formula & symmetry & case & theory & remark & result & experimental value \\
\hline
PbHgSe$_2$ & R3m & nanosheet, 1 monolayer & rev-vdW-DF2 & doubtful & electron affinity 5.59 eV & - \\
ordered Ga$_{0.5}$Al$_{0.5}$P$_{0.25}$As$_{0.75}$ & P$\bar{4}$m2 & neutral vacant gallium site (Va$_{Ga}$), biaxial ε$_∥$ = +0.5%, (001) plane in the ordered lattice's basis, cell size 32 atoms & DFT-PBEsol & - & average outward displacement of the defect's nearest neighbors -0.242 Å; maximum host-atom displacement 0.267 Å & - \\
InGa$_2$P$_3$ & Imm2 & (010) surface, 11.8 Å thick & HSE06@PBE & doubtful: the k-points may have missed a band edge, or a crossing of bands & electron affinity 4.15 eV & - \\
PtSn$_4$ & Ccce & (110) surface, 8.4 Å thick & r2SCAN+rVV10 & - & workfunction 4.35 eV & PtSn4 (orthorhombic PtSn4, Ccce): work function = 4.7 eV (film, (010) face, photoemission secondary electron cut-off) \\
ordered Hf$_{0.5}$Ti$_{0.5}$O$_2$ & Pmc2$_1$ & - & DFT-PBEsol & - & atomic volume 18.3 Å³/atom & - \\
MgZrRuIn & P4mm & (110) surface, 11.6 Å thick & MS2 & doubtful: it includes the strain energy of another functional's geometry & E$_{surf}$ 1.58 J m⁻² & - \\
wurtzite beryllia & - & (10$\bar{1}$0) surface, 9.3 Å thick & DFT-PBE & - & calculated E$_{gap}$ 6.47 eV & bulk BeO (wurtzite, P63mc): band gap = 10.59 eV \\
K$_4$IrO$_4$ & I4/m & (100) surface, 15.6 Å thick & r2SCAN+D3(BJ)-ATM & - & net spin moment 0.33 Bohr magnetons per atom & - \\
half-Heusler titanium cobalt antimonide & - & neutral vacant titanium site (Va$_{Ti}$), supercell of 24 atoms & DFT-r2SCAN & - & maximum site-projected spin moment 0.854 μB & - \\
ordered Si$_{0.5}$Ge$_{0.125}$Sn$_{0.375}$ & R3m & - & MACE-MPA-0 (machine-learned potential) & - & K$_0$ 69 GPa & - \\
antifluorite lithium selenide & - & (111) surface, 3.4 Å thick & PBEsol+D3(BJ) & - & electron affinity 0.97 eV & - \\
Ga4AlBi5 & Imm2 & - & DFT-PBE & doubtful & density of states within about 0.2 eV of the Fermi energy 0.066 states/eV per atom & - \\
CaNi$_4$PbSi$_2$ & P$\bar{6}$m2 & - & DFT-PBEsol & - & cell length a 3.895 Å; c-axis length 9.457 Å & - \\
α-calcium fluoride & - & (111) surface, 9.4 Å thick & DFT-PBEsol & - & electron affinity 1.33 eV & - \\
rock-salt NbC & Fm-3m & - & DFT (LDA) & - & density of states within about 0.4 eV of the Fermi energy 0.352 states/eV per atom & - \\
HgMnO$_3$ & Pm$\bar{3}$m & - & DFT-r2SCAN & - & K$_0$ 202 GPa & - \\
ordered WS$_{1.5}$Se$_{0.5}$ & P2/m & - & DFT (LDA) & - & m$_h$* (harmonic average over directions) 0.694 m_0 & - \\
K$_2$PdAs$_2$ & Cmcm & (100) surface, 13.2 Å thick & PET-MAD-S 1.6 (machine-learned potential) & - & E$_{surf}$ 0.34 J m⁻² & - \\
MnIrB$_4$ & Pmm2 & - & PET-OMat-S (machine-learned potential) & without LO-TO splitting & highest-frequency Γ mode without LO–TO splitting 910 cm-1 & - \\
antimony tribromide & C2/m & - & PBE+D3(BJ) & - & average interlayer distance d 6.422 Å & - \\
NbAsP & C2/m & (100) surface, 11.9 Å thick & DFT-r2SCAN & - & calculated E$_{gap}$ 0.00 eV & - \\
TiGeO$_4$ & Cmmm & (010) surface, 9.6 Å thick & rigid-ion Morse (force field) & - & E$_{surf}$ 1.77 J m⁻² & - \\
ZrMoN$_2$ & P$\bar{6}$ & - & DFT-PBE & doubtful & density of states within about 0.4 eV of the Fermi energy 0.219 states/eV per atom & - \\
MgZn2O3 & P31m & neutral Zn vacancy (site 2 of 2), 36-atom cell, from the pure elements & MACE-MPA-0 (machine-learned potential) & - & formation energy E$_f$ 4.21 eV & - \\